DFT results

r²SCAN run on CuZr2Ge4(010) [#63] finished: work function = 4.2 eV
r²SCAN run on CdLaCsTe3 [#63] finished: elastic shear modulus = 9 GPa, Young modulus = 23 GPa
r2SCAN+rVV10 run on GeI2Br2(31-2) [#15] finished: surface energy = 0.1 J m⁻²
HSE06 run on PbSnO4 [I-4] finished: computed E_g (direct) = 2.63 eV
LAK run on K2SiP2 [#72] finished: formation energy = -0.6 eV per atom
r2SCAN+rVV10 run on zinc blende ZnSe finished: elastic shear modulus = 30 GPa, Young modulus = 78 GPa [measured: shear modulus = 28.9 GPa (polycrystal, ultrasonic pulse-echo overlap), Young's modulus = 67.2 GPa (polycrystal, 298 K, chemical vapour deposited)]
PBEsol+DMFT at 600 K with a fixed double counting run on full-Heusler FeCo2Si finished: magnetic-ion share of the DMFT DOS at the gap edge where that share is smaller (0 if gapless or if a wide band sets the gap) = 0.00 %, DMFT lasting moment m averaged over the Fe sites = 2.51 μ_B
r²SCAN run on AgCs2F6 [#139] (remark: the magnetic order is undecided) finished: magnetic moment = 0.1 μ_B/atom
HSE06 run on V2Al4O9 [#165] finished: formation energy = -3.0 eV per atom
r²SCAN run on LiFeAlH6 [P63] finished: magnetic moment = 0.0 μ_B/atom
r²SCAN run on L10 TiGa [P4/mmm], (100) surface finished: surface energy = 1.9 J m⁻²
r²SCAN run on MnLiH3(111) [#59] finished: work function = 3.7 eV
r²SCAN run on C54 titanium disilicide(101) [#70] finished: surface energy = 2.0 J m⁻²
r2SCAN+U run on MnP2O7 [P63/m] (remark: the magnetic order is undecided) finished: magnetic moment = 0.3 μ_B/atom
r²SCAN run on In2MoO10Te2 [#14] finished: calculated density = 5.92 g cm⁻³, ΔE vs. competing phases = 6 meV/atom, atomization energy per atom = 4.52 eV per atom
PET-MAD run on Ni2ScSi2 [#139], temperature: 1600 finished: max(α_a, α_b, α_c) − min(α_a, α_b, α_c) for 300–1600 K (MD, universal ML potential) = 23.7 ppm/°C
r²SCAN run on AuY3(100) [#62] finished: work function = 3.2 eV
r²SCAN run on Al2MgGe2 [#164] finished: magnetic moment = 0.0 μ_B/atom
r²SCAN run on GdCsS4 [#125] finished: cell volume per atom = 26 Å³/atom
diffusion Monte Carlo on cohesion (with LDA's fixed nodes, against r2SCAN) run on Mg2Te3O8 [#15] finished: ΔE_coh (DMC − DFT) = -0.26 eV per atom
r²SCAN run on TiS [P-6m2], (11-20) surface finished: surface energy = 1.8 J m⁻²
r²SCAN run on Co19Pr5B6(10-12) [#191] finished: surface energy = 1.9 J m⁻²
r2SCAN+rVV10 run on Mg5Te4Se [P3m1] finished: elastic shear modulus = 13 GPa, Young modulus = 36 GPa
r²SCAN run on Zn2Ir3Si(11-20) [#164] finished: work function = 5.1 eV